Calculated properties

Formula  Space group  System  experiment  Functional  Remark  Result
cubic MnPd$_{2}$Pb  Fm$\bar{3}$m  -  -  LAK  -  density of states within about 0.2 eV of the Fermi level 0.418 states/eV per atom; mean Fermi velocity 7.375 10⁵ m/s; spin polarisation near the Fermi level -8.26 %; largest spin moment on one atom 4.321 μB
thortveitite-type In$_{2}$Ge$_{2}$O$_{7}$  C2/m  -  a = 6.647, b = 8.773, c = 4.918 Å (300 K, X-ray diffraction, on the paper's own axes)  HSE  -  lattice constant a 6.678 Å; lattice constant b 8.843 Å; lattice constant c 4.951 Å; density 5.668 g/cm³; mean distance to the nearest neighbour 1.812 Å; β of the conventional cell 102.6 °
cubic MgAgSn  F$\bar{4}$3m  -  -  GGA-PBEsol  -  lowest optical phonon at the zone centre (negative if imaginary) 140.5 cm⁻¹; electron-phonon coupling constant λ 0.301; electrons' mean free path at 300 K 16.90 nm
rhombohedral KLi$_{2}$Sb  R3m  -  -  MS0  -  calculated smallest direct gap 0.933 eV
hexagonal ordered Ta$_{0.5}$Nb$_{0.5}$Te  P$\bar{6}$2m  -  -  r2SCAN+SOC  -  density of states within about 0.4 eV of the Fermi level 0.660 states/eV per atom; energy of mixing from NbTe and TaTe in the P-6m2 structure -6.638 meV/atom
rhombohedral Ba$_{4}$N$_{2}$HI  R$\bar{3}$m  +1.5% axial strain in the [0001] direction  -  GGA-PBEsol  -  energy relative to the unstrained cell 0.982 meV/atom; uniaxial stress, positive in tension 0.794 GPa
trigonal Zr$_{2}$SnPtSe$_{8}$  P3m1  -  -  HSE06+D3(BJ)  -  energy of formation -0.99 eV/atom
ScZr3Sn2  P-4m2  -  -  GGA-PBEsol  -  energy of formation -0.51 eV/atom
cubic Na$_{3}$SbS$_{4}$  I$\bar{4}$3m  -  -  MACE-MPA-0 (machine-learned potential)  -  energy of formation -0.78 eV/atom
trigonal SiP  P$\bar{3}$m1  (0001) biaxial strain, ε = -1%  -  LDA  -  energy relative to the unstrained cell 2.366 meV/atom; mean in-plane stress, positive in tension -1.945 GPa
tetragonal IrAl$_{5}$  I4/mcm  -  -  GGA-PBEsol  -  density of states within about 0.4 eV of the Fermi level 0.321 states/eV per atom
trigonal Mg$_{2}$Hg$_{2}$SSe$_{3}$  P3m1  -  -  mTASK  -  hole mass (harmonic mean over directions) 0.331 m_e
tetragonal SrMgAg$_{5}$  I$\bar{4}$m2  -0.75% axial strain in the [001] direction  -  r²SCAN  -  calculated band gap 0.00 eV
indium gallium aluminum nitride (InGaAl3N5)  Imm2  -  -  HSE  -  calculated band gap 2.96 eV
anti-ReO3 Cu$_{3}$N  -  -  volume = 13.87 Å³/atom (diffraction)  GGA-PBEsol  -  volume 13.3 Å³/atom
rhombohedral SrCaBi$_{2}$O$_{6}$  R3  -  -  r²SCAN  -  lowest optical phonon at the zone centre (negative if imaginary) 87.82 cm⁻¹; mean electronic relative permittivity 4.575; long-wavelength refractive index (mean over directions) 2.139; birefringence (extraordinary less ordinary index) 0.025
tetragonal SrSn$_{2}$Bi  P4/mmm  -  -  HSE  -  volume 29.8 Å³/atom
trigonal SrPbTeO$_{6}$  P312  -  -  HLE17  -  hole mass (harmonic mean over directions) 5.241 m_e
CsAg2I3  Immm  -  CsAg2I3 (Pnma): volume = 39.52 Å³/atom (diffraction)  r²SCAN  -  volume 39.0 Å³/atom
orthorhombic Na$_{2}$Pd$_{3}$  Immm  -  -  PBEsol+SOC  -  density of states within about 0.2 eV of the Fermi level 0.559 states/eV per atom
cubic Sc$_{7}$In  Fm$\bar{3}$m  -  -  AM05  -  volume 23.3 Å³/atom
BaGaGe  P-6m2  on the lattice of BaAuGe  -  r²SCAN  -  mean distance to the nearest neighbour 2.905 Å; mean distance from the Ga site to its 3 nearest neighbours 2.579 Å
rhombohedral Ba$_{2}$CoGa  R3m  +1% axial strain in the [11$\bar{2}$0] direction  -  rev-vdW-DF2  doubtful: the differences between the cells may be largely numerical noise or rounding; without LO-TO splitting  top optical phonon 193 cm-1
monoclinic BaCaPdO$_{4}$  P2/m  -  -  r2SCAN+D3(BJ)-ATM  -  volume 16.5 Å³/atom
N  P42/mnm  -  -  rev-vdW-DF2  doubtful: two programs disagree under rev-vdW-DF2  volume 21.4 Å³/atom
B8 MgTe  -  (11$\bar{2}$0) biaxial strain, ε = +1.5%  unstrained MgTe (β, wurtzite, P63mc): static permittivity = 6.1  AM05  -  static permittivity 20.5
tetragonal Ag$_{2}$ZnSn  I$\bar{4}$m2  -  -  MACE-MPA-0 (machine-learned potential)  -  energy of formation 0.03 eV/atom
trigonal Sb$_{4}$Se$_{4}$BrCl$_{3}$  P3m1  -3.6% axial strain in the [1$\bar{1}$00] direction  -  r2SCAN+D3(BJ)  -  lattice constant a 7.816 Å; lattice constant c 6.292 Å; density 4.804 g/cm³
cubic La$_{3}$Al  Pm$\bar{3}$m  -  -  PET-MAD-S 1.6 (machine-learned potential)  -  volume 31.0 Å³/atom
tetragonal TiV$_{3}$NiZn  I4/mmm  -  -  HSE  -  calculated band gap 0.00 eV
MgO2  Pa-3  -0.5% biaxial strain in the (001) plane  -  r²SCAN  -  static permittivity 6.2
rhombohedral PbGe$_{2}$Si$_{7}$  R3m  -  -  GGA-PBEsol  -  density of states within about 0.2 eV of the Fermi level 0.122 states/eV per atom; shear modulus (Hill average) 42.11 GPa; Young's modulus (Hill average) 106.6 GPa; elastic constant C11 137.2 GPa; elastic constant C12 51.17 GPa; elastic constant C13 39.57 GPa